With SCAN, we obtain for a 2D slab of SnGeSSe (space group P21/m) (layer count 2) an E_vac − E_VBM of 5.0 eV.
With DFT-LDA, we obtain for a sheet of Ni5SnSe2 (space group I4/mmm) (2 layers) a DOS near EF (about ±0.2 eV) of 0.561 states/eV per atom.
Calculations on the point defect Cd(Cu) in MgCu2SiSe4 (space group Pmn21) (1/8 substitution) with hybrid DFT (HSE06) yield a theoretical widest band gap in the vicinity of the Fermi level of 1.827 eV and a theoretical gap between the highest occupied and lowest unoccupied levels of 0.000 eV.
With PET-OMat-S (machine-learned potential), we obtain for the point defect Nb(W)^{0} (next to 4 Mo, 2 Nb and 2 W) in Nb3W3Mo2 (space group Immm) (32-atom supercell, elemental reference states) a defect formation enthalpy ΔHf of 0.0 eV.
Calculations on Bi substituting for Ti in TiS (space group P63/mmc) (1 in 18) with DFT (r2SCAN) yield an energy of substitution of 5.9 eV.
Calculations on a (010)-oriented Rh5Sn surface (space group Cmmm) (17.4 Å thick) with SevenNet-l3i5 (machine-learned potential) yield a surface energy of 2.2 J/m².
Calculations on Hf2PtAl2 (space group P4/mbm) with MVS yield a DOS near EF (about ±0.4 eV) of 0.329 states/eV per atom.
With DFT (PBEsol), we obtain for the point defect In(i)^{0} in CsYIn2Br6 (space group R3) (30-atom supercell, elemental reference states) a defect formation enthalpy ΔHf of 1.8 eV.
Calculations on the point defect Sn(As) in Sc2PAs (space group P4/mmm) (1/8 substitution) with DFT (r2SCAN) yield a lattice parameter a of 3.835 angstrom, a c-axis length of 5.425 angstrom, an average nearest-neighbor distance at the 6-coordinate dopant site of 2.799 angstrom and a ΔV_atom/V_atom of 1.402 %.
Calculations on YLuO3 (space group R3c) with DFT (r2SCAN) (remark: doubtful) yield a hole effective mass (harmonic mean over directions) of 2.499 m_0.
Calculations on the point defect Zr(Y) in Y2Pt9Sb (space group P4/mmm) (1/4 substitution) with hybrid DFT (HSE06) (remark: doubtful: it includes the strain energy of another functional's geometry) yield an energy of substitution of -0.4 eV.
When NiSe2 (Pa-3) is measured, the volume is 17.65 Å³/atom (diffraction). Calculations on NiSe2 (space group I41/amd) with DFT (r2SCAN) yield an average volume per atom of 20 Å³ per atom.
Calculations on a (11-20)-oriented Zr3N4 surface (space group R-3m) (3.4 Å thick) with hybrid DFT (HSE06) yield a surface energy of 1.8 J/m².
Calculations on a (10-10)-oriented PtAg5 surface (space group P-62m) (17.0 Å thick) with DFT (r2SCAN) yield a theoretical band gap of 0.0 eV.
Calculations on the (010) surface of K2HgCl4 (space group C2/m) (4.2 Å film) with hybrid DFT (HSE06) yield an E_vac − E_VBM of 7.9 eV.
With hybrid DFT (HSE06), we obtain for the point defect v(Ga)^{0} (next to 4 P) in In5Ga2P5As2 (space group Imm2) (28-atom supercell, elemental reference states) (remark: doubtful: it includes the strain energy of another functional's geometry) a defect formation enthalpy ΔHf of 5.2 eV.